Formula	Space group	System	Functional	Remark	Result	lab value
MgZnO2	R-3m	+1.6% biaxial strain in the (0001) plane	PBE+D3	-	energy relative to the unstrained structure 5.077 meV/atom; average in-plane normal stress (+ tensile, − compressive) 5.036 GPa	-
In2SSe2	P-3m1	-	PET-OMat-S+D3(BJ) (machine-learned potential)	without LO-TO splitting	highest phonon wavenumber at q = 0 (without LO–TO splitting) 221 cm-1	-
tetragonal ordered SnS0.5Se0.5	P4/mmm	uniaxially strained by -0.8% along [100]	SevenNet-0 (machine-learned potential)	without LO-TO splitting	highest phonon wavenumber at q = 0 (without LO–TO splitting) 69 cm-1	-
TiGe2O6	C222	on the lattice of SnGe2O6	DFT (PBE)	-	theoretical bandgap energy 4.1 eV	-
rhombohedral GeS (germanium monosulfide)	R3m	-	vdW-DF-C09	-	theoretical bandgap energy 0.3 eV	GeS (Pnma): band gap 1.59 eV (single crystal, room-temperature absorption)
orthorhombic ordered LiCl0.5Br0.5	Amm2	-	DFT (PBEsol)	-	cell volume per atom 19 Å3/atom	-
Mn5CrO8	P1	-	PBE+U	-	theoretical gap between occupied and unoccupied bands at the sampled k-points (may overestimate the band gap, reported as 0 below 0.1 eV) 0.96 eV	-
rhombohedral B6P (boron subphosphide)	R-3m	-	DFT (PBE)	without LO-TO splitting	highest phonon wavenumber at q = 0 (without LO–TO splitting) 1040 cm-1	-
tetragonal intermetallic NbCo2Pt	P4/mmm	uniaxially strained by +2% along [110]	DFT (r2SCAN)	-	magnetic moment per atom 0.2 Bohr magnetons per atom	-
monoclinic GeSi2N4	Cc	uniaxially strained by -3% along [001]	PBE+D3(BJ)	-	conduction-band effective mass 0.51 m0	-
trigonal ordered Sn0.5Ge0.25Si0.25	P3m1	uniaxially strained by +1% along [0001]	PET-OMAD-S (machine-learned potential)	-	energy relative to the unstrained structure 0.709 meV/atom; uniaxial stress (tension positive) 0.806 GPa	-
rhombohedral ordered InSe0.75S0.25	R3m	-	PBE+D3(BJ)	doubtful: the gap is so narrow that the bands may be inverted	orientationally averaged effective hole mass (harmonic average) 0.076 m0	-